formula	space group	case	lab value	theory	remark	result
RbKNb₂O₆	R3m	-	-	HSE06	-	calculated minimum vertical band gap 3.857 eV
Cs₂Pb₂BrCl₅	Cm	-	-	r2SCANh+SOC	-	calculated minimum vertical band gap 3.455 eV
BeZnSn2Sb3P	P1	-	-	HSE06	-	calculated minimum vertical band gap 0.826 eV; directional harmonic mean hole mass ⟨1/mh*⟩⁻¹ 0.124 m₀
BaPbCdO₂Cl₂	Cm	-	-	HSE06	-	calculated minimum vertical band gap 3.912 eV
silica	Ima2	-	SiO2 (P42/mnm): optical gap = 8.75 eV (single crystal, 290 K, optical absorption threshold)	HSE06	-	calculated minimum vertical band gap 7.646 eV
CaBePH	P3m1	-	-	HSEsol	-	calculated minimum vertical band gap 2.886 eV
C2H3CuClN	P21/m	on the lattice of C2H3AuClN	-	optB86b-vdW	-	calculated minimum vertical band gap 3.199 eV
NaC₂N₂Br	C2/m	-	-	M08-HX	-	calculated minimum vertical band gap 8.777 eV
RbK₃Zn₂As₂H₂	Pm	-1.2% uniaxial strain along [001]	-	M06-SX	-	calculated minimum vertical band gap 2.502 eV
B₅P₃Sb₂	R3m	-	-	TASK	-	calculated minimum vertical band gap 1.436 eV
PbSe	P63mc	-	PbSe (rocksalt, Fm-3m): smallest direct gap = 0.29 eV (300 K)	optPBE-vdW	doubtful: the gap is so narrow that the bands may be crossed or inverted	calculated minimum vertical band gap 0.091 eV
CaCd2Al2Se6	P1	on the lattice of CaMg2Al2Se6	-	r2SCAN+D3(BJ)	-	calculated minimum vertical band gap 2.284 eV
Ga₃P₂Sb	P4̄m2	-	Ga3P2Sb (alloy, F-43m): band gap = 1.7 eV (film, spectroscopic ellipsometry)	HSE06	-	calculated minimum vertical band gap 1.135 eV
rhombohedral potassium niobate	R3m	+1.5% uniaxial strain along [11-20]	-	HSE06	-	calculated minimum vertical band gap 4.454 eV
Sr₂AlVO₆	Fm3̄m	-	-	HSEsol	-	calculated minimum vertical band gap 2.677 eV
MgZnSe2	R3m	-	-	r2SCAN	-	calculated minimum vertical band gap 2.237 eV